First-principles data

Task: estimate the DFT-PBEsol result for the v_Si^0 defect (site 1 of 2) in GeSi2N4 (P2_1/m) (periodic cell with 28 atoms).
Answer: average nearest-neighbor outward relaxation at the defect site 0.093 Å and maximum change in position of a host atom 0.149 Å

Q: What does DFT-PBEsol give for the (001) B31 nickel monosilicide surface (film thickness 5.6 Å)?
A: The vacuum work function is 4.42 eV.
Experimentally, NiSi (Pnma) has a work function of 4.84 eV.

Task: estimate the MACE-MPA-0 (machine-learned potential) result for the Cl_S defect in lead sulphide (PbS) (I4/mmm) (-0.5% (001) epitaxial strain, dopant fraction 1/16).
Answer: ΔE_sub -0.58 eV

Q: What does HSE06@PBE give for a 2D form of ordered GeS0.5Se0.5 (Pmc2_1) (3-layer stack) (remark: doubtful)?
A: The ionization potential (IP) is 4.65 eV.
Measurements on GeS0.5Se0.5 (alloy, Pnma) find an ionisation energy of 5.6 eV (XPS).

Task: estimate the DFT-r2SCAN result for V2FeMnLi2O8 (C2/m).
Answer: atomic volume 11.0 Å³ per atom

Task: estimate the SCAN result for the Ti_Mo^0 defect in MoTiC2 (R-3m) (periodic cell with 28 atoms).
Answer: electronic density of states near the Fermi level (within about 0.4 eV) 0.338 states/eV per atom

Task: estimate the DFT (LDA) result for Ga2In6Se5S3 (P3m1).
Answer: calculated maximum bandgap in the neighbourhood of the Fermi energy 0.300 eV and calculated gap between the highest occupied and lowest unoccupied levels 0.300 eV

Q: What does DFT-PBEsol give for the Te_Se^0 defect in ordered ZnSe0.25Te0.75 (Amm2) (periodic cell with 32 atoms)?
A: The calculated maximum bandgap in the neighbourhood of the Fermi energy is 0.920 eV and the calculated gap between the highest occupied and lowest unoccupied levels is 0.920 eV.

Q: What does DFT-r2SCAN give for the (001) surface of NiFe (C2/m) (17.0 Å film)?
A: The electronic density of states near the Fermi level (within about 0.2 eV) is 0.692 states/eV per atom, the spin polarization around the Fermi energy is -58.92 % and the max. atomic spin moment m_s is 3.111 Bohr magnetons.

Q: What does DFT-PBEsol give for TaWTe4 (P-6m2)?
A: The electronic density of states near the Fermi level (within about 0.4 eV) is 0.444 states/eV per atom.

Q: What does DFT-PBEsol give for the H_i^0 defect in alpha-germanium(IV) nitride (periodic cell with 28 atoms)?
A: The maximum change in position of a host atom is 0.125 Å.

Q: What does DFT-PBE give for the Zr_i^0 defect in zinc-blende zirconium monocarbide (periodic cell with 32 atoms) (remark: doubtful: the moment doesn't fit the electron count, so bands are partly filled on this k-mesh)?
A: The net spin magnetic moment per cell is 3.551 Bohr magnetons and the max. atomic spin moment m_s is 0.221 Bohr magnetons.

Task: estimate the DFT-PBE result for the (100) surface of rutile SnO2 (P42/mnm) (9.7 Å film).
Answer: electron affinity χ 6.51 eV
In experiments on SnO2 (P42/mnm), the electron affinity is 5 eV.

Task: estimate the LAK result for a neutral Pt-on-Si antisite in PtPdSi (I-4m2) (24-atom cell).
Answer: electronic density of states near the Fermi level (within about 0.4 eV) 0.390 states/eV per atom

Task: estimate the optB88-vdW result for the (11-20) rhombohedral bismuth surface (R-3m) (film thickness 6.9 Å).
Answer: electron affinity χ 4.26 eV

Task: estimate the DFT-PBE result for Co4V2TiZrSi4 (Pm).
Answer: mass per unit volume 6.274 g/cm³, ⟨d_NN⟩ 2.370 Å, cell parameter a 6.135 Å, unit cell dimension b 3.660 Å, c-axis length 6.943 Å and ∠(a, c) of the conventional cell 90.35 deg